- LiFeAs2O7 [C2]: MACE-MPA-0 (machine-learned potential) volume 12.3 Å³ per atom
- SiC [P63/mmc]: PBE volume 8.5 Å³ per atom [expt.: SiC (R3m): volume 10.35 Å³/atom (diffraction)]
- Gd4EuGeSi2 [I4/mcm]: PBE+U volume 26.1 Å³ per atom
- α-sodium disulfide: PET-OMat-S (machine-learned potential) volume 22.9 Å³ per atom [expt.: NaS (R-3m): volume 26.23 Å³/atom (diffraction)]
- Bi2RuFeO6 [C2/m]: MACE-MPA-0 (machine-learned potential) volume 13.1 Å³ per atom
- Hf2Ti3N5 [C2/m]: PBE volume 10.5 Å³ per atom
- MoReS2Se2 [P3m1], at 4.5 GPa: optB88-vdW volume 18.0 Å³ per atom
- Sn3SiGe4 [P-43m], -1.2% biaxial strain in the (001) plane: MACE-MPA-0 (machine-learned potential) volume 26.6 Å³ per atom